DFT results

We ran r2SCAN on Sr2MgGeN (P4/mmm) and found that its plasma energy ħω_p is 2.79 eV, its vF,rms is 4.72 ×10⁵ m/s, its product of resistivity and mean free path is 31.9 ×10⁻¹⁶ Ω m², its smallest principal plasma frequency is 1.66 eV, its maximum plasma energy ħω_p is 4.23 eV and its resistivity × MFP along the best axis is 15.4 ×10⁻¹⁶ Ω m². As measured, NbN (Fm-3m) has a plasma energy of 10.6 eV (film, ellipsometry). When niobium(III) nitride (NbN) (P-62m) is calculated with r2SCAN, the plasma energy ħω_p is 3.07 eV, the vF,rms is 6.08 ×10⁵ m/s, the product of resistivity and mean free path is 34.7 ×10⁻¹⁶ Ω m², the smallest principal plasma frequency is 2.99 eV, the maximum plasma energy ħω_p is 3.11 eV and the resistivity × MFP along the best axis is 33.3 ×10⁻¹⁶ Ω m². When CaLaY2In4 (R-3m) is calculated with r2SCAN, the plasma energy ħω_p is 3.50 eV, the vF,rms is 5.19 ×10⁵ m/s, the product of resistivity and mean free path is 23.2 ×10⁻¹⁶ Ω m², the smallest principal plasma frequency is 3.36 eV, the maximum plasma energy ħω_p is 3.76 eV and the resistivity × MFP along the best axis is 18.9 ×10⁻¹⁶ Ω m². When ScHf2Co3 (P4/mmm) is calculated with r2SCAN, the plasma energy ħω_p is 4.14 eV, the vF,rms is 5.41 ×10⁵ m/s, the product of resistivity and mean free path is 16.1 ×10⁻¹⁶ Ω m², the smallest principal plasma frequency is 3.68 eV, the maximum plasma energy ħω_p is 4.35 eV and the resistivity × MFP along the best axis is 14.8 ×10⁻¹⁶ Ω m². When Ti6CoSn2 (P-62m) is calculated with r2SCAN, the plasma energy ħω_p is 1.92 eV, the vF,rms is 2.23 ×10⁵ m/s, the product of resistivity and mean free path is 34.9 ×10⁻¹⁶ Ω m², the smallest principal plasma frequency is 0.93 eV, the maximum plasma energy ħω_p is 3.06 eV and the resistivity × MFP along the best axis is 16.1 ×10⁻¹⁶ Ω m². We ran r2SCAN on ScMnP (P-62m) and found that its plasma energy ħω_p is 1.96 eV, its vF,rms is 2.65 ×10⁵ m/s, its product of resistivity and mean free path is 39.3 ×10⁻¹⁶ Ω m², its smallest principal plasma frequency is 1.41 eV, its maximum plasma energy ħω_p is 2.75 eV and its resistivity × MFP along the best axis is 21.0 ×10⁻¹⁶ Ω m². When V4MnGa (P4/mmm) is calculated with r2SCAN, the plasma energy ħω_p is 2.27 eV, the vF,rms is 1.89 ×10⁵ m/s, the product of resistivity and mean free path is 22.2 ×10⁻¹⁶ Ω m², the smallest principal plasma frequency is 1.43 eV, the maximum plasma energy ħω_p is 2.59 eV and the resistivity × MFP along the best axis is 18.3 ×10⁻¹⁶ Ω m². We ran r2SCAN on Sc3Ag4Ge2Si2 (Immm) and found that its plasma energy ħω_p is 2.85 eV, its vF,rms is 4.77 ×10⁵ m/s, its product of resistivity and mean free path is 32.4 ×10⁻¹⁶ Ω m², its smallest principal plasma frequency is 1.93 eV, its maximum plasma energy ħω_p is 3.54 eV and its resistivity × MFP along the best axis is 23.9 ×10⁻¹⁶ Ω m².